First-principles data

Task: estimate the DFT-PBE result for the neutral indium self-interstitial in wurtzite InAs (P6₃mc) ((0001)-oriented, in-plane biaxial strain of -3%, supercell size 36 atoms).
Answer: maximum host-atom displacement 0.232 angstrom

Q: What does DFT (LDA) give for CoNi₂Si₆ (Immm)?
A: The density of electronic states g(E) within roughly 0.4 eV on either side of the Fermi level is 0.194 states/eV per atom.

Q: What does PET-OMat-S (machine-learned potential) give for a (010) slab of TiTa₃NbC₅ (Imm2) (thickness t = 8.9 Å)?
A: The surface energy σ is 1.24 J/m2.

Q: What does DFT-PBE give for a (001) slab of MnP-type NiSi (Pnma) (thickness t = 14.0 Å)?
A: The average distance from each atom to its closest neighbor is 2.283 angstrom, the slab thickness d between the centres of the outermost atoms is 12.63 angstrom and the min. internuclear distance is 2.257 angstrom.

Task: estimate the DFT-r2SCAN result for a (112̄0) slab of GaAlBAs₃ (P3m1) (thickness t = 3.8 Å).
Answer: surface energy σ 0.48 J/m2

Task: estimate the DFT-PBEsol result for GaP (P3m1).
Answer: lattice constant a 3.833 angstrom and lattice constant c 6.312 angstrom

Q: What does DFT-PBEsol give for a neutral tantalum-on-cobalt antisite in TaNbCo₆ (Fm3̄m) (32-atom host supercell)?
A: The average nearest-neighbor outward relaxation at the defect site is 0.066 angstrom and the maximum host-atom displacement is 0.144 angstrom.

Task: estimate the DFT-PBEsol result for Sn₂GeN₄ (P2₁/m) (remark: doubtful).
Answer: hole effective mass (harmonic mean over directions) 4.348 m₀

Task: estimate the DFT-PBE result for a (010) slab of WMoSi₄ (Cmmm) (thickness t = 15.7 Å).
Answer: surface energy σ 2.41 J/m2

Task: estimate the DFT-PBE result for TiSiC₂ (R3m).
Answer: mean atomic volume 11.9 Å³/atom

Task: estimate the rev-vdW-DF2 result for a neutral tantalum vacancy (site 2 of 2) in Ta₂TiMoS₈ (Pmm2) (24-atom host supercell).
Answer: density of electronic states g(E) within roughly 0.4 eV on either side of the Fermi level 0.584 states/eV per atom

Q: What does DFT-PBEsol give for the (100) surface of TiNbO4 (Cmmm) (13.2 Å film)?
A: The density of electronic states g(E) within roughly 0.2 eV on either side of the Fermi level is 0.471 states/eV per atom.

Task: estimate the DFT-PBE result for a neutral Cu-on-Al antisite in Al2Cu (P-3m1) (27-atom cell).
Answer: average nearest-neighbor outward relaxation at the defect site -0.031 angstrom and maximum host-atom displacement 0.041 angstrom

Task: estimate the PBE0@PBE result for the (11-20) surface of InAlN2 (P3m1) (6.6 Å film).
Answer: ionization potential 6.58 eV

Q: What does rigid-ion Morse (force field) give for a (001) slab of high-temperature clinoenstatite (MgSiO₃) (C2/c) (thickness t = 4.9 Å)?
A: The surface energy σ is 1.49 J/m2.

Q: What does DFT (LDA) give for a (112̄0) slab of Ga₃P₂Sb (P3m1) (thickness t = 6.0 Å)?
A: The conduction band minimum below the vacuum level is 5.14 eV.

Q: What does DFT-PBEsol give for substitutional aluminum on the silicon site (site 6 of 7) in Ge₃Si₇ (Cm) (sublattice concentration 1/21) (remark: doubtful: it includes the strain energy of another functional's geometry)?
A: The energy of substitution is 0.80 eV.

Q: What does DFT-r2SCAN give for Li₅Sn₂ (R3̄m) (remark: doubtful: it includes the strain energy of another functional's geometry)?
A: The E_form is -0.43 eV per atom.
When Li5Sn2 (R-3m) is measured, the formation enthalpy is -282 kJ/mol (δ).

Task: estimate the DFT-PBEsol result for the (110) surface of 3C-SiC (F-43m) (12.3 Å film, hydrogen-capped).
Answer: conduction band minimum below the vacuum level 3.35 eV

Q: What does WC give for AgBa₃N (P6₃/mmc)?
A: The E_form is -0.50 eV per atom.

Q: What does SevenNet-0 (machine-learned potential) give for a (100) slab of ZrO₂ (P4₂/nmc) (thickness t = 3.6 Å)?
A: The surface energy σ is 0.81 J/m2.
Experiment gives ZrO2 (tetragonal, P42/nmc) a mean surface energy of 0.9 J/m² (nanostructure, surface enthalpy, nanocrystalline samples, area from XRD crystallite size, oxide melt solution calorimetry).

Q: What does DFT-PBEsol give for CoNiCu (C2/m)?
A: The net magnetic moment μ is 0.75 μB per atom.

Q: What does DFT-PBE give for a (100)-cut slab of SnSb (thickness ≈ 9 Å)?
A: The lattice constant a is 3.183 angstrom, the b is 6.052 angstrom, the average distance from each atom to its closest neighbor is 3.028 angstrom and the z_max − z_min of the atomic positions is 5.979 angstrom.

Task: estimate the DFT-PBE result for a (010) slab of Mo₂C (Pbcn) (thickness t = 9.0 Å).
Answer: theoretical band gap E_g 0.00 eV
When bulk Mo2C (Pbcn) is measured, the band gap is 0 eV (a metal, no gap).

Q: What does r²SCAN+D3(BJ) give for a freestanding sheet of In₂SeS (P6₃mc) (layer count 3)?
A: The electron effective mass m* is 0.20 m₀.

Task: estimate the MACE-MPA-0+D3(BJ) (machine-learned potential) result for the (11-20) surface of LuGaO3 (R3c) (8.1 Å film).
Answer: surface energy σ 1.50 J/m2

Q: What does DFT-PBEsol give for a (111) slab of Rh (thickness t = 8.9 Å)?
A: The theoretical band gap E_g is 0.00 eV.
Experimentally, bulk Rh (Fm-3m) has a band gap of 0 eV (a metal, no gap).

Q: What does DFT-PBE give for BaSrZrTiO₆ (Pmmm)?
A: The mean separation ⟨d⟩ between strontium and its 12 closest neighbors is 2.883 angstrom.

Q: What does r²SCAN+rVV10 give for NbMoSe₄ (P6̄m2) (remark: doubtful)?
A: The density of electronic states g(E) within roughly 0.4 eV on either side of the Fermi level is 0.369 states/eV per atom.

Q: What does DFT-PBE give for a (110) slab of ScTaRu₂ (Fm3̄m) (thickness t = 11.1 Å) (remark: doubtful: it includes the strain energy of another functional's geometry)?
A: The surface energy σ is 2.31 J/m2.

Task: estimate the DFT-PBEsol result for substitutional lead on the aluminum site (next to 5 Al and 6 Cu) in AlCu (P1̄) (sublattice concentration 1/15).
Answer: lattice constant a 4.082 angstrom, b 6.387 angstrom, lattice constant c 6.365 angstrom, ⟨d_NN⟩ (dopant site, 11-fold coordination) 2.858 angstrom and per-atom volume change ΔV/V_0 2.917 %

Task: estimate the DFT-PBE result for substitutional fluorine on the oxygen site (next to 2 Si) in SnSiO₄ (Cmmm) (6.25% F doping, +1% biaxial strain in the (001) plane ({001} in the parent tetragonal cell)).
Answer: theoretical maximum gap around the Fermi energy 1.160 eV and theoretical HOMO-LUMO gap 0.000 eV